Simulation summary

crystal & symmetry & case & experimental value & method & remark & result \\
\hline
cubic lead hafnium oxide & - & starting symmetry: Pmmm & PbHfO3 (perovskite, Pbam): band gap 3.4 eV (optical measurement) & PBE & - & theoretical bandgap energy 2.39 eV \\
ordered Ge₀.₅Si₀.₅O₂ & C2, no. 5 & +1.5% (001) biaxial strain & - & PBEsol & - & strain energy per atom 0.980 meV per atom; half-trace of the in-plane stress tensor (compression negative) 0.880 GPa \\
Mo1 Pt1 & P6̄m2, no. 187 & -3% (0001) biaxial strain & - & WC & - & electronic density of states near the Fermi level (within about 0.2 eV) 0.769 states/eV per atom; average v_F 5.851 10⁵ m/s; strain energy per atom 52.20 meV per atom; half-trace of the in-plane stress tensor (compression negative) -18.64 GPa \\
ilmenite silver metaantimonate & - & - & AgSbO3 (Fd-3m): volume 13.44 Å³/atom (298 K, diffraction) & LDA & doubtful: it relaxed to a cell whose proportions differ from the given one's by over 8% & cell volume per atom 13.2 Å³ per atom \\
Co5 Cu1 & P6̄2m, no. 189 & [11̄00] axis strained by +3.6%, remaining dimensions unchanged & - & PBEsol & - & net magnetic moment μ 1.39 μB/atom \\
γ-gallium(II) selenide & - & - & GaSe (hexagonal, P63/mmc): electron mass 1.6 m_e (along c) & r2SCAN & - & conduction-band effective mass 0.14 m0 \\
ordered Ca₀.₅Sr₀.₅O₂ & I422, no. 97 & [001] axis strained by +3%, remaining dimensions unchanged & - & r2SCAN & - & strain energy per atom 8.062 meV per atom; axial stress under uniaxial loading (tensile positive) 6.730 GPa \\
Cd1 Se2 Sn2 Te1 & C2, no. 5 & - & - & LDA (VWN) & - & electronic density of states near the Fermi level (within about 0.4 eV) 0.161 states/eV per atom \\
ordered Cd₀.₅Zn₀.₅Se & P3m1, no. 156 & in the unit cell of CdZnS₂ & - & PBEsol & - & mean nearest-neighbour distance 2.400 Å; average of the 4 shortest interatomic distances from the Se site 2.430 Å \\
Cs2PbGeI6 & P4/mmm & at 1.5 GPa & - & PBE & - & cell volume per atom 44.7 Å³ per atom \\
ordered AlTe₀.₅Se₀.₅ & R3m, no. 160 & - & - & PET-OMAD-S+D3(BJ) (machine-learned potential) & - & shear modulus (VRH average) 13.09 GPa; VRH Young's modulus 35.03 GPa; c11 78.35 GPa; c12 26.74 GPa; c13 17.80 GPa; c33 51.82 GPa \\
Ag5 Cl2 N1 & R3̄m, no. 166 & - & - & PBEsol & - & ρ 6.971 g/cm3; mean nearest-neighbour distance 2.482 Å; lattice constant a 3.992 Å; cell length c 32.32 Å; average of the 7 shortest interatomic distances from the Cl site 2.843 Å \\
Cu1 Ga1 S1 Te1 & I2₁2₁2₁, no. 24 & -2.4% (010) biaxial strain & - & HSEsol & - & theoretical direct band gap 1.172 eV \\
Fe1 Mn1 Ni1 Pd1 & Pmmm, no. 47 & - & - & MACE-MPA-0 (machine-learned potential) & - & enthalpy of formation -0.04 eV/atom \\
Hf3 O8 W1 & Cmmm, no. 65 & - & - & SCAN & - & theoretical bandgap energy 0.00 eV \\
BaSrHf2O6 & Pmm2 & - & - & PBE & - & cell volume per atom 14.6 Å³ per atom \\
ordered Sn₀.₂₅Ge₀.₇₅ & P3m1, no. 156 & uniaxially strained by +0.5% along [0001] & - & MACE-MPA-0 (machine-learned potential) & - & cell volume per atom 26.3 Å³ per atom \\
Zr2TlC & P63/mmc & - & - & PET-OMAD-S (machine-learned potential) & - & cell volume per atom 18.0 Å³ per atom \\
Ge1 Mo1 Pd1 & P4/nmm, no. 129 & - & - & rSCAN & - & electronic density of states near the Fermi level (within about 0.2 eV) 0.617 states/eV per atom \\
Mo1 Se4 Sn1 & P3m1, no. 156 & in the unit cell of SnMoS₄ & - & rev-vdW-DF2 & - & mean nearest-neighbour distance 2.600 Å; average of the 3 shortest interatomic distances from the Se site 2.602 Å \\
Cu1 Ta1 & R3̄m, no. 166 & +2.25% (0001) biaxial strain & - & PBEsol & - & theoretical bandgap energy 0.00 eV \\
gallium(III) antimonide-I & - & uniaxially strained by +3% along [001] & - & MACE-MPA-0 (machine-learned potential) & - & strain energy per atom 3.538 meV per atom; axial stress under uniaxial loading (tensile positive) 1.315 GPa \\
BaPbAl4Te8 & P422 & +3% biaxial strain in the (001) plane & - & HSE06 & - & theoretical bandgap energy 2.08 eV \\
ordered HfS₀.₅SeTe₀.₅ & P3m1, no. 156 & - & - & PBE+D3(BJ) & - & lattice constant a 3.710 Å; cell length c 12.34 Å; ρ 7.612 g/cm3; mean nearest-neighbour distance 2.658 Å; shortest bond length from Te to its first coordination sphere 2.875 Å; largest Te–ligand distance in the first coordination shell 2.875 Å \\
Al1 Li2 Ni3 O6 & C2, no. 5 & - & - & PBE+U & - & highest spin moment of any atom 1.740 μ_B \\
In1 Li5 P1 & P4/mmm, no. 123 & in the unit cell of Pd₅InP & - & WC & - & electronic density of states near the Fermi level (within about 0.2 eV) 0.466 states/eV per atom \\
KCoO2 & Cmme & - & KCoO2 (tetragonal, P4/nmm): density 3.65 g/cm³ (powder, directly measured, not X-ray density) & PBEsol & - & lattice constant a 5.304 Å; lattice constant b 5.306 Å; cell length c 7.888 Å; ρ 3.891 g/cm3; mean nearest-neighbour distance 2.036 Å; shortest bond length from Co to its first coordination sphere 1.738 Å \\
HfZr2MoO8 & P-4m2 & - & - & r2SCAN & - & net magnetic moment μ 0.17 μB/atom \\
O8 Si3 Ti1 & P3m1, no. 156 & - & - & r2SCAN & - & lattice constant a 5.364 Å; cell length c 8.956 Å; ρ 1.935 g/cm3; mean nearest-neighbour distance 1.623 Å; shortest bond length from Ti to its first coordination sphere 1.771 Å; largest Ti–ligand distance in the first coordination shell 1.816 Å \\
Be1 Mg1 Se2 & P6₃mc, no. 186 & - & - & PBEsol+D3(BJ) & doubtful & c44 12.19 GPa \\
defect chalcopyrite CdAl₂Te₄ & - & [100] axis strained by +2%, remaining dimensions unchanged & - & PBE & - & mean nearest-neighbour distance 2.699 Å; shortest bond length from Cd to its first coordination sphere 2.889 Å; largest Cd–ligand distance in the first coordination shell 2.890 Å \\
Hg6S5Se & P-3m1 & - & - & PBEsol & - & cell volume per atom 20.8 Å³ per atom \\